Calculated properties

When In2 Ta1 Ti3 (P4/mmm, no. 123) is calculated with r2SCAN+rVV10, the V/N is 18.4 Å^3/atom. When Al1 B1 Li2 O4 (I4̄, no. 82) is calculated with r2SCAN, the V/N is 8.6 Å^3/atom. Measurements on Al1 B1 Li2 O4 (P21/c) find a volume of 10.18 Å³/atom (293 K, diffraction).